Task: estimate the r²SCAN result for the (100) surface of thorium rhodium silicide (ThRhSi$_3$) (I4mm, #107).
Answer: work function φ 3.93 eV

Q: What does r²SCAN+rVV10 give for barium silver scandium telluride (BaAgScTe$_3$) (Pnma, #62)?
A: The mean atomic volume is 30.8 Å³/atom.

Q: What does r²SCAN give for the Hf-Be compound HfBe$_2$ (P6/mmm, #191)?
A: The theoretical density is 8.33 g/cc, the decomposition energy (negative if stable) is 3 meV/atom, the energy of cohesion is 4.85 eV per atom and the density of states at the Fermi energy is 0.49 per eV per atom.
In the lab, it shows a density of 8.322 g/cm³ (X-ray density).

Task: estimate the r²SCAN result for Na$_8$(O$_2$)(PO$_4$)$_2$ (P-1, #2).
Answer: mean atomic volume 13.2 Å³/atom

Task: estimate the HSE result for lithium thorium nitride (Li$_2$ThN$_2$) (P-3m1, #164).
Answer: calculated energy gap 3.27 eV

Task: estimate the DFT code (r²SCAN) result for SnS containing 10^20.02 Na atoms/cm³, grown at 600 °C and anion richness 0.9 (0 = anion-poor, 1 = anion-rich).
Answer: log₁₀ of the valence-band hole concentration in cm⁻³ 20.28, acceptor depth 0.00141 eV and μ − μ$_{sat}$ -0.234 eV

Q: What does r²SCAN+rVV10 give for the (001) surface of barium indium nitride (Ba$_2$InN) (Cmcm, #63)?
A: The γ$_{surf}$ is 0.48 J/m².

Q: What does Quantum ESPRESSO (PBE, equivalent core) give for H3C–Si–CH2–Si–CH3 dimers at +0.5% strain?
A: The Si 2p binding energy shift of the right atom is 0.49 eV.

Q: What does r²SCAN give for rock-salt ZnO?
A: The heat of formation is -1.53 eV per atom.
In the lab, ZnO (hexagonal, P63mc) shows a formation enthalpy of -350.5 kJ/mol (298 K).

Task: estimate the r²SCAN+rVV10 result for NaAcPo$_2$ (R-3m, #166).
Answer: net magnetization 0.00 Bohr magnetons per atom

Task: estimate the r²SCAN+rVV10 result for YO(NO3) (Pcca).
Answer: heat of formation -1.90 eV per atom

Task: estimate the GGA-PBE result for AlB2-type ThSi$_2$.
Answer: heat of formation -0.62 eV per atom
In the lab, it shows a formation enthalpy of -174.1 kJ/mol (hexagonal, 298 K).

Task: estimate the r²SCAN result for the Pt-Ag compound PtAg (Fd-3m, #227).
Answer: theoretical density 15.73 g/cc, energy of cohesion 4.34 eV per atom and density of states at the Fermi energy 0.531 per eV per atom

Q: What does r²SCAN give for Li$_3$P$_3$O$_3$N$_4$ (P-6, #174)?
A: The decomposition energy (negative if stable) is 68 meV/atom.

Q: What does r²SCAN give for titanium rhenium osmium nitride (TiRe$_4$OsN$_2$) (R-3m, #166) (no spin)?
A: The heat of formation is -0.40 eV per atom.

Q: What does GGA-PBE give for the (010) surface of Ba-Sn compound BaSn (Cmcm, #63)?
A: The γ$_{surf}$ is 0.25 J/m².

Q: What does our DFT code (LDA) give for Al in Si(001) at +2% strain under Sb at Δμ = −0.2 eV?
A: The surface formation energy is 0.628 J/m², the potential at the clearing threshold is -0.942 eV, the average surface stress σ$_s$ is 0.253 N/m and the distance to the nearest phase boundary is 0.73 eV.

Task: estimate the r²SCAN result for sodium barium oxide (Na$_8$BaO$_5$) (P-3m1, #164).
Answer: theoretical density 3.19 g/cc, decomposition energy (negative if stable) 2 meV/atom and energy of cohesion 3.33 eV per atom

Task: estimate the r²SCAN result for 2H-ZnS.
Answer: compression modulus 78 GPa
As measured, it has a bulk modulus of 76.4 GPa (single crystal).

Q: What does r²SCAN give for a neutral N vacancy in TaMoN (P4/nmm)?
A: The change in net spin moment caused by a single vacancy is 0.00 Bohr magnetons.

Q: What does r²SCAN+rVV10 give for Cd$_3$GeSe$_5$ (C222$_1$, #20)?
A: The heat of formation is -0.58 eV per atom.

Task: estimate the QSGW result for Sc$_2$GeBr$_2$ (R-3m, #166).
Answer: QSGW direct band gap 1.27 eV

Q: What does r²SCAN give for BaLu11Ir12 (P4/mmm)?
A: The net magnetization is 0.00 Bohr magnetons per atom.

Task: estimate the r²SCAN+rVV10 result for zirconium niobium telluride (ZrNbTe$_4$) (C2/m, #12).
Answer: mean atomic volume 28.8 Å³/atom